| formula | space group | system | expt. | functional | remark | result |
|---|---|---|---|---|---|---|
| monoclinic ScNi3Zn9 (001) | C2/m | spin polarization neglected | - | r²SCAN | - | γ_surf 1.32 J/m^2 |
| Sm2MnRhO6 | P-1 | - | - | HSE | 4f moments left out | net spin moment 0.00 μ_B/atom |
| trigonal La2Mg7 | P-3m1 | - | - | r²SCAN+rVV10 | - | ⟨γ⟩_Wulff 0.982 J/m^2; flatness of the Wulff construction 1; degree of elongation of the equilibrium particle shape 1; particle sphericity from the Wulff construction 0.97; formation energy E_f of 5 nm NPs 0.097 eV/atom |
| Ca5MgO6 | C2/m | - | - | r²SCAN | - | crystal density 3.41 g/cm3; energy relative to competing phases 58 meV atom⁻¹; cohesive energy per atom 5.55 eV/atom |
| MgGa2Te4 | I-4 | - | - | HSE | - | volume per atom 32.7 Å^3/atom |
| monoclinic Rb3BP2 | C2/c | - | - | r²SCAN+rVV10 | - | crystal density 2.87 g/cm3; energy relative to competing phases -118 meV atom⁻¹; cohesive energy per atom 3.19 eV/atom |
| TiTa4S10 | C2/m | - | - | r²SCAN | - | heat of formation -1.25 eV/atom |
| hexagonal Li2CuAs | P63/mmc | - | - | optB86b-vdW | - | net spin moment 0.00 μ_B/atom |
| Cs3Sr2Br7 | I4/mmm | - | - | an estimate of Ce³⁺'s light (r²SCAN+U ΔSCF and a learned potential's force constants, scaled to measurement) | in a strongly distorted host | estimated Eem (Ce³⁺, 5d→4f) 3.34 eV |
| triclinic K4Bi2O5 | P-1 | - | - | derived from HSE06, and from the study of self-trapping (r²SCAN, with the carrier's self-interaction removed), with any spin-orbit correction | - | calculated bandgap with any SOC correction, minus the depth of the hole polaron level 2.31 eV |
| monoclinic Cu2PSe3 | P21/c | - | - | r²SCAN+rVV10 | with most of the surface rearranged | ⟨γ⟩_Wulff 0.27 J/m^2; Wulff area ratio A_{hkl}/A_total for the dominant form 30 %; flatness of the Wulff construction 1.14; degree of elongation of the equilibrium particle shape 1.33; particle sphericity from the Wulff construction 0.87; formation energy E_f of 5 nm NPs -0.022 eV/atom |
| orthorhombic URhGe (uranium rhodium germanium) | Pnma | - | - | r²SCAN | - | volume per atom 19.0 Å^3/atom |
| orthorhombic RbEr2Cu3Se5 (010) | Cmcm | - | - | r²SCAN | - | γ_surf 0.38 J/m^2 |
| BeZnSi2As4 | I-4 | As on Si's site | - | the study of a defect in HSE06 (with r²SCAN's lattice and size correction) | - | HSE06 donor ionization energy 0.70 eV; acceptor transition level of the defect above the valence band maximum (HSE06) 1.47 eV; distance of the deepest charge transition level from the closer band edge, calculated with HSE06 0.70 eV |
| ZnGa2GeN4 | Pmn21 | - | - | HSE | - | n-type Fermi surface complexity factor Nv*K* from HSE06 1; minimum eigenvalue of the electron effective mass tensor at the HSE06 level 0.21 m_e; me* (HSE06, heaviest direction) 0.23 m_e; minimum same-k energy spacing from the lowest conduction band to the next near the conduction band minimum in HSE06 2.44 eV; assured HSE06 conduction-band complexity factor 1; assured conduction-band density of states effective mass at the HSE06 level 0.21 m_e |
| orthorhombic calcium zirconate | - | - | density 4.621 g/cm³ (perovskite type, X-ray cell volume) | r²SCAN+U | - | crystal density 4.62 g/cm3 |
| hexagonal InGa2N3 | P63mc | - | - | DD-r²SCANH with spin-orbit coupling | - | calculated energy band gap 1.96 eV |
| defect chalcopyrite zinc gallium telluride | - | - | - | HSE06+D3 | - | heat of formation -0.44 eV/atom |
| tetragonal ScPd5Se (001) | P4/mmm | - | - | r²SCAN | - | H adsorption energy (r2SCAN) -0.57 eV; ΔE_CO* (r2SCAN) -1.32 eV; r²SCAN adsorption energy difference ΔE_H − ΔE_CO 0.75 eV |
| cubic CsPd4Bi12 | Im-3 | - | - | r²SCAN+rVV10 | - | heat of formation -0.23 eV/atom |
| monoclinic MoAl4 | Cm | - | - | r²SCAN | - | volume per atom 15.8 Å^3/atom |
| orthorhombic Nb3Ir5 | Amm2 | - | - | r²SCAN | - | volume per atom 15.4 Å^3/atom |
| orthorhombic YPt2Ge (301) | Pnma | - | - | r²SCAN+rVV10 | - | work function φ 3.81 eV |
| tetragonal Ca5Ni3 | I4/mcm | - | - | r²SCAN | - | shear modulus μ 17 GPa; modulus of elasticity in tension 44 GPa |